Calculated properties

Within rVV10, SrAg₄Sb₂ (strontium silver antimonide) in R3̄m, #166 is found to have a volume of 24.3 Å^3/atom. Measurements on SrAg4Sb2 (R-3m) find a volume of 23.19 Å³/atom (295 K, diffraction).
LaNiPdAs₂ (lanthanum nickel palladium arsenide) in I4̄m2, #119 was studied in DFT-PBEsol, where its volume equals 17.9 Å^3/atom.
MgHg₃Te₄ (magnesium mercury telluride) in P3m1, #156 was studied in DFT-PBEsol, where its volume equals 34.3 Å^3/atom.
Within DFT-r2SCAN, LiYS2 in P-3m1 is found to have a volume of 20.7 Å^3/atom.